First-principles data

compound & space group & system & theory & remark & result & experimental value \\
\hline
SnGe3O8 & C2 & Sb substituting for Ge (site 2 of 2), 1 in 6 & r2SCAN & - & calculated largest spacing between adjacent energy levels near the Fermi level 1.555 eV; calculated energy gap between occupied and unoccupied states 0.678 eV & - \\
BaCuAlSi2 & I-4m2 & - & vdW-DF3-opt1 & doubtful: it includes the strain energy of another functional's geometry & heat of formation -0.34 eV per atom & - \\
tetragonal CaGa5Sc4 & P4/mmm, tetragonal & (110) slab, 4.8 Å thick film & r2SCAN+D3(BJ) & - & average DOS within approximately ±0.2 eV of the Fermi level 0.598 states/eV per atom & - \\
trigonal C3N3Ti4V2 & P3m1, trigonal & neutral C-on-N antisite defect (C_N) (site 2 of 3), supercell of 48 atoms & HSEsol & doubtful: the cells may differ in a second way, such as a distortion that only some of them made, so their differences needn't come from the stated change & average DOS within approximately ±0.4 eV of the Fermi level 0.315 states/eV per atom & - \\
tetragonal PdRh3 & P4/mmm, tetragonal & (110) slab, 3.8 Å thick film & r2SCAN & - & E_vac − EF 5.12 eV & - \\
cubic MnNb6Rh & Pm-3, cubic & neutral Rh-on-Nb antisite defect (RhNb), 32-atom cell, μi = μi(pure element) & OFR2 & doubtful: it includes the strain energy of another functional's geometry & energy of formation -0.65 eV & - \\
tetragonal YNbO4 & I41/a & Te substituting for Nb, 10% Te & HSE06 & - & calculated largest spacing between adjacent energy levels near the Fermi level 2.329 eV; calculated energy gap between occupied and unoccupied states 1.563 eV; total magnetic moment per cell 1 μB; maximum atom-resolved spin moment 0.170 μB & undoped YNbO4 (monoclinic fergusonite, C2/c): band gap 4.55 eV (powder, UV-vis diffuse reflectance) \\
cubic Fe2Nb & Fd-3m, cubic & Zn substitutional on Fe (ZnFe), substituted fraction x = 1/16 & HSE06 & doubtful & total magnetic moment per cell 33.5 μB & - \\
monoclinic ordered InCl0.6I0.4 & C2/m, monoclinic & (100) slab, 6.3 Å thick film & PBEsol & - & electron affinity χ 3.08 eV & - \\
rhombohedral Bi2O6PbSn & R-3, rhombohedral & neutral Sn-on-Pb antisite defect (SnPb), 40-atom cell, μi = μi(pure element) & OFR2 & - & energy of formation 0.49 eV & - \\
monoclinic Se8Ta3W & Cm, monoclinic & free-standing 2D crystal, number of layers: 1 & HSE06+D3(BJ) & doubtful: it includes the strain energy of another functional's geometry & heat of formation -0.67 eV per atom & - \\
rhombohedral CF2Sc2 & R-3m, rhombohedral & free-standing 2D crystal, 2 layers thick & r2SCAN+D3(BJ) & - & electron affinity χ 3.78 eV & - \\
Ba2ZrCrO6 & I4/mmm & neutral Ba vacancy, 30-atom cell & HSE06 & - & total magnetic moment per cell 4 μB; maximum atom-resolved spin moment 1.821 μB & - \\
Ta7NbN8 & C2 & C substituting for N (site 4 of 4), 1 in 24 & HSE06 & - & calculated energy gap between occupied and unoccupied states 0.000 eV & - \\
orthorhombic SnSr2 & Pnma, orthorhombic & (001) slab, 5.0 Å thick film & MACE-MPA-0 (machine-learned potential) & - & surface energy γ 0.39 J m⁻² & - \\
orthorhombic CoCrP & Pnma, orthorhombic & - & TM & - & total magnetic moment per atom 0.63 μB per atom & - \\
Cs2UBr6 & Fm-3m & - & SOGGA & - & maximum atom-resolved spin moment 2.087 μB & - \\
tetragonal ordered Cs0.8K0.2Au & P4/mmm, tetragonal & (110) slab, 11.7 Å thick film & r2SCAN & - & calculated minimum vertical band gap 1.329 eV & - \\
Sc5SiSe4 & I4/m & - & PBEsol & - & bulk elastic modulus 87 GPa & - \\
monoclinic ordered Ba0.5Sr0.5In2P2 & P2/m, monoclinic & - & PBEsol & - & isotropic aggregate VS 2.594 km/s; Debye temperature ΘD from the average sound velocity 287.1 K & - \\
monoclinic Cu2MnZn6 & C2/m, monoclinic & (100) slab, 10.5 Å thick film & PBEsol+DMFT & not the ground state & maximum dynamically screened moment of a d shell in the paramagnetic state 3.031 μB; largest instantaneous d-electron local moment 3.232 μB & - \\
tetragonal Al4In3MgSr2 & P-4m2, tetragonal & Sn substitutional on Al (SnAl) (site 1 of 3), substituted fraction x = 1/16 & rVV10 & - & average DOS within approximately ±0.4 eV of the Fermi level 0.301 states/eV per atom & - \\
MoAlN2 & P3m1 & (11-20) surface, 4.5 Å film & r2SCAN & - & average DOS within approximately ±0.2 eV of the Fermi level 0.260 states/eV per atom & - \\
hexagonal C2MoSiTi2 & P-6m2, hexagonal & B substitutional on C (BC) (next to 3 Mo and 3 Ti), substituted fraction x = 1/16 & HSE06 & doubtful: the cells may differ in a second way, such as a distortion that only some of them made, so their differences needn't come from the stated change & average DOS within approximately ±0.4 eV of the Fermi level 0.297 states/eV per atom & - \\
Pt5AgZn6 & Cmmm & (010) surface, 6.0 Å film & r2SCAN & - & ⟨dNN⟩ 2.629 Å; distance between the top and bottom atomic planes of the slab 4.332 Å; minimum interatomic distance 2.579 Å & - \\
beta-GaS & P6_3/mmc, hexagonal & In substitutional on S (InS), substituted fraction x = 1/16 & DD-RSH-CAM & doubtful & total magnetic moment per cell 0.500 μB; maximum atom-resolved spin moment 0.043 μB & - \\
θ-Al2O3 & C2/m, monoclinic & Re substitutional on Al (ReAl) (4-fold site), 12.5% Re doping & r2SCAN & - & total magnetic moment per cell 2 μB & - \\
kesterite-type Cu2Se4SnZn & - & S substitutional on Se (SSe), substituted fraction x = 1/20 & r2SCAN & doubtful: the cell may not be fully relaxed & c 11.34 Å & - \\
HoRu2Si2 & I4/mmm & (100) surface, 4.1 Å film & HSE06 & - & total magnetic moment per atom 0.86 μB per atom & - \\
tetragonal N3Zr4 & I4/mmm, tetragonal & neutral interstitial C atom (C_i), N-rich case, periodic cell with 35 atoms & HSE06 & doubtful: it includes the strain energy of another functional's geometry & energy of formation -2.82 eV & - \\
Cd2Zn5Te7 & P1 & Hg substituting for Zn (site 2 of 5), 1 in 10 & HSE06 & doubtful: it includes the strain energy of another functional's geometry & substitution energy 0.70 eV & - \\
hexagonal BFeTa & P-62m, hexagonal & (10-10) slab, 10.2 Å thick film & r2SCAN & doubtful: it includes the strain energy of another functional's geometry & surface energy γ 3.61 J m⁻² & - \\